Calculated properties

GGA-PBEsol predicts that tetragonal La₂O₄Zn [I4/mmm, tetragonal] has an a-axis length of 3.888 Å, a length of lattice vector c of 12.58 Å, a theoretical density of 7.112 g cm⁻³, an average nearest-neighbor distance ⟨d_NN⟩ of 2.137 Å and an average nearest-neighbor distance around Zn (CN = 4) of 1.944 Å. GGA-PBE predicts that trigonal ordered Ga₀.₅Al₀.₅N [P3m1, trigonal] has an a-axis length of 3.172 Å and a length of lattice vector c of 15.42 Å. GGA-PBEsol predicts that monoclinic C₂Hf₅N₃ [C2/m, monoclinic] has an a-axis length of 5.578 Å, a unit cell dimension b of 3.218 Å and a length of lattice vector c of 13.21 Å. GGA-PBEsol gives As substituting for Si (next to 9 Si, 2 Ti and 3 Zr) in ZrTiSi4 [F222] (6.25% As) an a-axis length of 4.932 Å, a unit cell dimension b of 8.433 Å, a length of lattice vector c of 8.744 Å, an average of the 14 shortest interatomic distances from the doping site of 2.914 Å and a change in cell volume per atom of 0.427 %. GGA-PBEsol gives trigonal As₅Ga₅InP [P3m1, trigonal] an a-axis length of 4.024 Å and a length of lattice vector c of 19.78 Å. r2SCAN meta-GGA gives sodium at the tantalum position (Na_Ta) in trigonal N₃NbTaV [P3m1, trigonal] (1 in 4) an a-axis length of 2.903 Å, a length of lattice vector c of 8.324 Å, an average of the 6 shortest interatomic distances from the doping site of 2.273 Å and a change in cell volume per atom of -0.099 %. GGA-PBEsol predicts that B substituting for N (next to 2 Ti and 4 Zr) in ZrTiN2 [P2/m] (1 in 16) has an a-axis length of 5.400 Å, a unit cell dimension b of 3.119 Å, a length of lattice vector c of 10.33 Å, an average of the 6 shortest interatomic distances from the doping site of 2.245 Å and a change in cell volume per atom of 1.150 %. When Cs2F6Pt (Fm-3m) is measured, a = 9.055 Å (X-ray powder diffraction). GGA-PBEsol predicts that cubic Cs₂F₆Pt [Fm3̄m, cubic] has an a-axis length of 8.969 Å.